Formula, Symmetry, Case, experiment, Functional, Remark, Result
GeSi3, Pmn2_1, -, "Si0.75Ge0.25 (diamond-type random alloy, Fd-3m): highest zone-centre phonon 502 cm⁻¹ (film, 300 K, Raman scattering)", DFT (r2SCAN), without LO-TO splitting, top zone-centre optical mode 503 cm⁻¹
hcp nickel, -, -2.4% isotropic strain within the (11-20) plane, -, CHGNet 0.3.0 (machine-learned potential), -, lowest optical phonon frequency at Γ (imaginary shown as negative) 134.6 cm⁻¹
NbW2MoSe8, Imm2, P = 1.5 GPa, -, DFT (LDA), -, volume per atom 19.3 Å³/atom
CuAu-ordered AlInAs2, P-4m2, +0.8% uniaxial strain along [110], -, DFT (PBEsol), -, volume per atom 25.4 Å³/atom